First-principles data

HSE06+D3(BJ) run on AuCl₃ in P2₁/c, no. 14, +2.25% biaxial strain in the (001) plane, other dimensions held finished: calculated smallest direct gap = 2.578 eV, median energy of the optical transitions = 6.088 eV
r²SCAN run on NbSeSH in R3m, no. 160, -3% uniaxial strain along [11-20] finished: calculated band gap = 1.69 eV
PET-MAD-S 1.6 (machine-learned potential) run on rock-salt AlN finished: volume = 8.2 Å³ per atom [expt.: AlN (P63mc): volume = 10.43 Å³/atom (diffraction)]
vdW-DF3-opt2 run on TiNi₄Ag in F4̄3m, no. 216, at 10 GPa finished: volume = 11.7 Å³ per atom
PET-MAD-S 1.6 (machine-learned potential) run on Mo₄IrRhCu₂ in P4/mmm, no. 123 finished: volume = 14.1 Å³ per atom
LDA run on Ti4RuRh in P4/mmm finished: density of states within about 0.2 eV of the Fermi level = 0.796 states/eV per atom
PBEsol run on Cd₃Zn₂Te₅ in R3m, no. 160 finished: mean electron mass = 0.06 electron masses
PBEsol run on LaCo₄B in P6/mmm, no. 191, spins ferromagnetic finished: energy of formation = -0.22 eV per atom